DFT results

Q: What does r2SCAN, from the optical spectrum give for Ag1 S6 Ta3 (space group P-62m)?
A: The intraband plasma frequency is 2.57 eV.

Q: What does HSE06 give for CdZnCl4 (space group I-4)?
A: The theoretical band gap is 5.02 eV.

Task: estimate the r2SCAN+rVV10 result for O3 Pb1 Sr1 (space group R3c).
Answer: net spin moment 0.00 μB/atom

Task: estimate the RPBE against the same structure result for CsCl-type LiAg (compare: structure).
Answer: ΔE (RPBE) relative to the lower-lying structure in the trial report -1 meV atom⁻¹

Task: estimate the HSE06, on the structure from r2SCAN result for Cs2 N12 Zn1 (space group Pca2₁).
Answer: ion-clamped dielectric constant from the HSE06 hybrid functional 2.60

Q: What does PBEsol give for B2 Ba1 Ge2 O8 (space group P-3c1)?
A: The E_f is -2.28 eV/atom.

Task: estimate the r2SCAN+rVV10 result for Ge1 O3 Ti1 (space group R-3).
Answer: density ρ 4.06 g/cc, ΔE vs. competing phases 114 meV atom⁻¹ and cohesive energy of the solid 5.99 eV/atom

Task: estimate the r2SCAN result for NaInGe₂O₆ pyroxene.
Answer: average volume per atom 12.6 Å3/atom
In experiments on it, the volume is 12.54 Å³/atom (293 K, diffraction).

Task: estimate the r2SCAN result for PbFCl-type YSF.
Answer: net spin moment 0.00 μB/atom

Task: estimate the HSE06 result for Cd1 O3 Si1 (space group R-3c).
Answer: E_f -1.94 eV/atom
In the lab, Cd1 O3 Si1 (monoclinic, P21/c) shows a formation enthalpy of -1189 kJ/mol (298 K).

Q: What does r2SCAN give for RbPd5TlTe2 (space group P4/mmm)?
A: The intrinsic resistivity at 300 K is 35.4 micro-ohm cm.

Task: estimate the PBEsol result for H1 N1 Zr2 (space group P3m1).
Answer: theoretical band gap 0.00 eV